Simulation summary

HfO2 in P42/nmc by CHGNet 0.3.0+D3(BJ) (machine-learned potential) => V/N 11.1 Å^3/atom; vs experimental value: HfO2 (P21/c): volume = 11.53 Å³/atom (diffraction)
ZrSnCa2O6 in Fm-3m by MACE-MPA-0 (machine-learned potential) => V/N 13.9 Å^3/atom
PbSn2Si5 in Cmm2, (001)-plane biaxial strain: +2% by GFN1-xTB (tight binding) => V/N 26.0 Å^3/atom
In2NP in P4/mmm by PET-MAD-S 1.6 (machine-learned potential) => V/N 16.8 Å^3/atom